{"formula": "C6H7Cl2N", "sg": "P21/c", "xc": "r²SCAN+rVV10", "mean atomic volume [Å³/atom]": 11.1, "experimental value": "volume = 11.51 Å³/atom (133 K, diffraction)"}
{"formula": "CoZr4S8", "sg": "C2/m", "xc": "r²SCAN", "mean Bader atomic volume of cobalt [Å^3]": 11.4, "mean Bader atomic volume of zirconium [Å^3]": 12.5, "mean Bader atomic volume of sulfur [Å^3]": 25.6}